Simulation summary

formula  symmetry  system  expt.  theory  theoretical band gap [eV]
V4AgGaC2  P-6m2  (11-20) surface, 7.2 Å film  -  DFT-PBEsol  0.00
In4AlAs5  I-4  -  -  N12-SX  0.95
Ta2SnO6  C2/m  -  -  r²SCAN+rVV10  2.37
Hf2Bi3Sb3  Cm  -  -  HISS  0.00
Hf3RuPd2  -  (110) slab, approximately 9 Å thick  -  DFT-PBEsol  0.00
CaMg4Au2  P42/mnm  (001) slab, 11.1 Å thick film  -  DFT-HSE06  0.00
ZnSiO3  Pnma  (100) surface, 9.8 Å film  -  DFT-HSE06  4.34
RuCo2Ni2RhAl6  Pmm2  -  -  HISS  0.00
Ta3Nb4Co6  R-3m  (10-11) slab, 12.6 Å thick film  -  HISS  0.00
Sb2TeSeBr2  Pm  -  -  SCAN+rVV10  0.88
LaSn  -  (001) slab, approximately 13 Å thick  -  DFT-HSE06  0.00
Sc2Al4As5Se  C2  -  -  DFT-HSE06  0.00
RhPd2In6  P-3m1  (11-20) slab, 4.5 Å thick film  -  DFT-PBEsol  0.00
Sr2MoO4  Fmmm  -  Sr2MoO4 (I4/mmm): band gap 0 eV (a metal, no gap)  DFT-HSE06  0.00
CoCu  R-3m  -  -  DFT-HSE06  0.00
Hf2C  R-3m  -  -  DFT-r2SCAN  0.00